Simulation summary

Calculations on Ta2SiGe (space group P2/m) with r2SCAN yield a ρ_calc of 11.90 g/cm³, an avg. NN distance r_NN of 2.594 angstrom, a lattice parameter along the a axis of 2.975 angstrom, a length of lattice vector b of 3.785 angstrom, a unit cell dimension c of 5.888 angstrom and a lattice parameter β (conventional cell) of 103.1 °.
With r2SCAN, we obtain for BaSrGa₂Si₂ (space group P4mm) a ρ_calc of 4.398 g/cm³, an avg. NN distance r_NN of 2.858 angstrom, a lattice parameter along the a axis of 4.628 angstrom, a unit cell dimension c of 7.415 angstrom and an average distance from the Si site to its 4 nearest neighbors of 2.669 angstrom.
With r2SCAN, we obtain for NbPdGeSi (space group Pmn2₁) a ρ_calc of 7.572 g/cm³, an avg. NN distance r_NN of 2.587 angstrom, a lattice parameter along the a axis of 3.462 angstrom, a length of lattice vector b of 5.785 angstrom, a unit cell dimension c of 6.572 angstrom and an average distance from the Nb site to its 10 nearest neighbors of 2.787 angstrom.
Calculations on Cs2PdC2 (space group P-3m1) with HSE06 yield a ρ_calc of 4.408 g/cm³, an avg. NN distance r_NN of 2.244 angstrom, a lattice parameter along the a axis of 5.706 angstrom, a unit cell dimension c of 5.295 angstrom and an average distance from the Cs site to its 12 nearest neighbors of 3.693 angstrom. In experiments on it, a = 5.624 Å (X-ray powder diffraction).
With r2SCAN, we obtain for MoWSe₆ (space group C2/m) a ρ_calc of 7.059 g/cm³, an avg. NN distance r_NN of 2.480 angstrom, a lattice parameter along the a axis of 12.59 angstrom, a length of lattice vector b of 8.936 angstrom, a unit cell dimension c of 8.902 angstrom and a lattice parameter β (conventional cell) of 134.9 °.
Calculations on WMo₂ (space group P4/mmm) with r2SCAN yield a ρ_calc of 13.23 g/cm³, an avg. NN distance r_NN of 2.733 angstrom, a lattice parameter along the a axis of 3.156 angstrom, a unit cell dimension c of 9.470 angstrom and an average distance from the W site to its 8 nearest neighbors of 2.735 angstrom.
With r2SCAN, we obtain for CoMn₃B₂ (space group Fmm2) a ρ_calc of 7.369 g/cm³, an avg. NN distance r_NN of 2.157 angstrom, a lattice parameter along the a axis of 4.248 angstrom, a length of lattice vector b of 7.184 angstrom, a unit cell dimension c of 7.247 angstrom and an average distance from the Co site to its 15 nearest neighbors of 2.510 angstrom.
Calculations on KSc2NbO6 (space group C2/m) with HSE06 yield a ρ_calc of 4.197 g/cm³, an avg. NN distance r_NN of 2.028 angstrom, a lattice parameter along the a axis of 12.16 angstrom, a length of lattice vector b of 5.357 angstrom, a unit cell dimension c of 8.099 angstrom and a lattice parameter β (conventional cell) of 107.6 °.